At the GW (G0W0@r2SCAN) level, Y3Cu3Sb4 (No. 220) shows a calculated band gap Eg of 0.7 eV.

At the G0W0@HSE06 level, LaVO4 (P21/c) (on the r2SCAN structure) shows a calculated band gap Eg of 5.9 eV. Experimentally, LaVO4 (P21/c) has a band gap of 3.5 eV (monoclinic monazite, powder).

According to GW (G0W0@r2SCAN), CdI2-type nickel(IV) oxide has a calculated band gap Eg of 1.9 eV.

At the G0W0@r2SCAN, plus r2SCAN's shift by spin-orbit coupling level, caesium silver antimony chloride double perovskite (No. 225) (cell and ions relaxed in r2SCAN+rVV10) shows a calculated band gap Eg of 2.9 eV.